Crystal, Space group, Case, Method, Result, experimental value
CoSn-type iron monostannide, -, -, "r²SCAN+DMFT at 600 K with a fixed double counting, paramagnetic", computed paramagnetic-phase band gap from dynamical mean-field theory 0.0 eV; maximum root-mean-square z component of the instantaneous local moment in DMFT 2.19 Bohr magnetons; largest screened local moment along one axis from paramagnetic DMFT 1.53 Bohr magnetons, "band gap 0 eV (metallic, no gap)"
Hf₃Co₂Si₃, "Cmcm, #63", -, "PBEsol+DMFT at 600 K with a fixed double counting, paramagnetic", "computed paramagnetic-phase band gap from dynamical mean-field theory 0.0 eV; m*/m_band (DMFT) 1.22; linear specific-heat coefficient γ (DMFT, per f.u.) 22.4 mJ/(mol K²); maximum root-mean-square z component of the instantaneous local moment in DMFT 1.39 Bohr magnetons; largest screened local moment along one axis from paramagnetic DMFT 0.20 Bohr magnetons", -
CrTi2O5, P-1, "double counting: fixed, bands: r2scan, kelvin: 600", "r²SCAN+DMFT at 600 K with a fixed double counting, paramagnetic", computed paramagnetic-phase band gap from dynamical mean-field theory 0.0 eV; largest screened local moment along one axis from paramagnetic DMFT 2.88 Bohr magnetons; maximum root-mean-square z component of the instantaneous local moment in DMFT 3.04 Bohr magnetons, -
NbVCo, "Amm2, #38", -, "r²SCAN+DMFT at 600 K with a fixed double counting, paramagnetic", "computed paramagnetic-phase band gap from dynamical mean-field theory 0.0 eV; m*/m_band (DMFT) 1.25; linear specific-heat coefficient γ (DMFT, per f.u.) 12.9 mJ/(mol K²); maximum root-mean-square z component of the instantaneous local moment in DMFT 1.85 Bohr magnetons; largest screened local moment along one axis from paramagnetic DMFT 0.19 Bohr magnetons", -